First-principles data

Compound  Symmetry  Case  lab value  Method  Remark  Result
ZrTi2O6  Pbcn  -  -  r²SCAN  -  static dielectric constant 38.1
ordered Rb₀.₅Na₁.₅Hg  P6/mmm, no. 191  -  -  r²SCAN  -  heat of formation -0.14 eV atom⁻¹
Rb₂NiP  P-3m1, no. 164  -  -  r2SCAN+rVV10  -  heat of formation -0.32 eV atom⁻¹
hexagonal HgO  P3₁21, no. 152  -  -  r2SCAN+rVV10  without LO-TO splitting  ω_max(Γ) 586 cm⁻¹
BiAuO2  C2/c  -  -  r2SCAN+D4  without LO-TO splitting  ω_max(Γ) 620 cm⁻¹
SrLuScO4  Cmc21  -  -  r²SCAN  -  conduction-band effective mass 0.75 m₀
ZrIrSn  F-43m, no. 216  -  -  PET-OMAD  -  isochore slope dP/dT at 300 K computed with a machine-learned force field 3.33 MPa/K
EuCo₆Ni₆B₆  R-3m, no. 166  -  -  r²SCAN  -  heat of formation -0.28 eV atom⁻¹
SrAu₅  P6/mmm, no. 191  -  -  r²SCAN  -  spectral bandwidth of optical hyperbolicity 0.00 eV; C* value in CIELAB colour space 12; lightness L* 82; CIE a* 5; CIE 1976 colour parameter b* 11; lowest plasma energy ħω_p over all polarisations 5.12 eV
CsCoTi₂O₆  P-31m, no. 162  -  -  HSE06  -  calculated Eg 4.31 eV
milotaite (PdSbSe)  -  -  -  r²SCAN  -  magnetization M 0.00 μB/atom
SnPO₃F  R3, no. 146  -  -  HSE06  -  calculated Eg 5.27 eV
Rb₂(IO₃)(NO₃)  Cm, no. 8  -  -  HSE06  -  calculated smallest valence-to-conduction band separation at the same k-point 4.06 eV
ordered Cs₀.₅RbNa₀.₅Se  Cmcm, no. 63  element: Cs  -  a learned potential, harmonic, on a structure that the potential relaxed and DFT didn't  -  lowest Γ-point optical phonon frequency from a machine-learned potential (negative if imaginary) 29 cm⁻¹; MLIP highest zone-center phonon frequency without the non-analytical correction 194 cm⁻¹; lowest phonon frequency at cell-doubling wavevectors from a machine-learning potential (negative if imaginary) 19 cm⁻¹; largest imaginary phonon frequency from a machine-learning potential (given as negative, 0 if none) 0 cm⁻¹; highest phonon wavenumber calculated with a machine-learning force field 211 cm⁻¹; mean phonon frequency ⟨ω⟩ (MLIP) 91 cm⁻¹
InAlS2  C2/c  -  -  r²SCAN  -  conduction-band density of states effective mass 0.31 m₀; lightest principal electron mass 0.10 m₀; largest principal value of the conduction-band effective mass tensor 0.63 m₀; vertical energy gap from the conduction band edge to the next band up 2.75 eV; hole density-of-states effective mass 1.97 m₀; lowest hole effective mass in any crystal direction 0.23 m₀
vacancy-ordered double perovskite Rb₂PdCl₆  -  -  -  scattering in proportion to the density of states in r2SCAN with spin-orbit coupling  -  thermoelectric power for 10²¹ electrons/cm³ at 600 K assuming a relaxation time inversely proportional to the density of states -35 uV/K; thermopower at 600 K for hole doping of 10²¹ cm⁻³ in the DOS scattering model 168 uV/K
Na4P2S6  C2/m  -  -  r2SCAN+rVV10  -  highest zone-centre vibrational wavenumber excluding the longitudinal-optical (LO) shift 573 cm⁻¹; wavenumber of the most intense Raman band in the 120–400 cm⁻¹ region 377 cm⁻¹; scattering efficiency S of the strongest band at Raman shifts from 120 to 400 cm⁻¹ 413.0 10⁻⁹ per cm and steradian; differential Raman cross-section per unit volume summed over all non-LO lines between 120 and 400 cm⁻¹ 949.5 10⁻⁹ per cm and steradian; area of the most intense Raman band in the 120–400 cm⁻¹ range as a percentage of the full-spectrum area 36 %
Cs₂NbOF₅  I4mm, no. 107  -  -  GW (G0W0 from r2SCAN)  -  calculated Eg 8.47 eV
LiBeN  P4/nmm, no. 129  -  -  HSE06  -  calculated Eg 4.98 eV
Ti₅WCuGe  Pmm2, no. 25  -  -  PBEsol  -  density ρ 7.71 g/cc; Fermi-level density of states 1.07 per eV per atom
KBO₂  R-3c, no. 167  -  -  the Bethe-Salpeter equation (on r2SCAN's bands)  -  lowest singlet exciton binding energy from the Bethe–Salpeter equation 1.178 eV; energy of the first bright exciton relative to the lowest singlet exciton 572 meV; energy of the first non-dark singlet exciton relative to the lowest singlet 572 meV; total oscillator strength f_tot of the first bright exciton 0.60 per nm³; first bright exciton's oscillator strength in its most strongly absorbed polarisation 0.9 per nm³; ΔEST 72.1 meV
PbHgSnTe₃  R3m, no. 160  -  -  r2SCAN+rVV10  -  lowest optic-mode frequency ω_opt,min 25 cm⁻¹; top of the phonon spectrum at Γ with the LO–TO correction applied 160 cm⁻¹
SnSO₄  Pnma, no. 62  -  -  G0W0 from r2SCAN (with r2SCAN's spin-orbit coupling added)  -  calculated minimum direct band gap (G0W0+SOC) 6.68 eV; calculated ΔEg (direct minus fundamental, SOC-corrected G0W0) 0.16 eV
NaSnN  P6₃mc, no. 186  -  -  r2SCAN+rVV10  -  density ρ 5.01 g/cc; E_hull (compound itself excluded from the hull) -24 meV per atom; crystal binding energy relative to isolated atoms 3.36 eV atom⁻¹
chalcopyrite CaGeN₂  -  -  -  HSE06  -  calculated Eg 4.09 eV
PtAu₂  I4/mmm, no. 139  -  -  r²SCAN  -  magnetization M 0.00 μB/atom
CrVO4-type GaPO₄  -  -  GaPO4 (P3121): volume 12.60 Å³/atom (173 K, diffraction)  r2SCAN+D4  -  mean atomic volume 10.2 Å³/atom
TlSbP₂S₆  P2₁, no. 4  -  -  r2SCAN+rVV10  -  mean atomic volume 24.2 Å³/atom
SrRu₂Sn₂  I4/mmm, no. 139  wavelength: 633, thickness: 10  -  PBEsol  -  ⟨σ_abs⟩/V over the 400–700 nm band for a small sphere in H₂O 17.6 μm² per μm³; ⟨σ_abs⟩/V over the 700–1350 nm band for a small sphere in H₂O 6.7 μm² per μm³; ⟨ε2^inter⟩ (λ = 800–2500 nm) 27.9
Hg2Nb4O5  P4/mmm  -  -  linear response in r2SCAN  -  r2SCAN electron-phonon coupling strength 0.70
PrCd₂  P6/mmm, no. 191  -  formation enthalpy -138 kJ/mol, or -0.4768 eV/atom (powder, 298 K, solution calorimetry in liquid Sn)  r²SCAN  -  heat of formation -0.41 eV atom⁻¹
α-LiAlO2  R-3m  -  LiAlO2 (phase not stated): refractive index 1.624 (at 589 nm, in the basal plane)  r2SCAN with independent particles and HSE06's gap, at 589 nm  -  refractive index at 589 nm 1.68